| compound | symmetry | experimental value | method | energy of formation [eV/atom] |
|---|---|---|---|---|
| Th2Cu | I4/mcm | - | DFT-PBE | -0.10 |
| Pd<sub>5</sub>Cd<sub>4</sub>Si | P4/mmm | - | DFT-PBEsol | -0.47 |
| HgTh<sub>2</sub>N<sub>2</sub>Te<sub>2</sub> | P-4m2 | - | DFT-HSE06 | -1.45 |
| La<sub>2</sub>Te | I4/mmm | - | r2SCAN+rVV10 | -1.24 |
| ScAg<sub>4</sub> | I4/m | - | DFT-r2SCAN | -0.19 |
| NaLiCu<sub>2</sub>O<sub>4</sub> | P-1 | - | DFT-PBEsol | -1.05 |
| CsLuF4 | Cmcm | - | DFT-r2SCAN | -3.91 |
| RbNaCoH<sub>5</sub> | Pmmm | - | DFT-r2SCAN | -0.20 |
| K3NaBe2F8 | P-3m1 | - | r2SCAN+rVV10 | -3.34 |
| BaAg<sub>2</sub>Pb | Pmmn | - | DFT-r2SCAN | -0.34 |
| Na<sub>2</sub>H(OH) | Cm | - | DFT-PBEsol | -0.86 |
| Ni4FeO5 | I4/m | - | r2SCAN+U | -1.27 |
| ZnCl2 | Pna21 | formation enthalpy -415.1 kJ/mol (at 298 K) | DFT-r2SCAN | -1.38 |
| Br | Cmcm | - | rev-vdW-DF2 | -0.02 |
| TlZnMoO<sub>4</sub>(OH) | P2<sub>1</sub>/c | - | r2SCAN+rVV10 | -1.63 |
| FeH | F-43m | - | DFT-r2SCAN | 0.12 |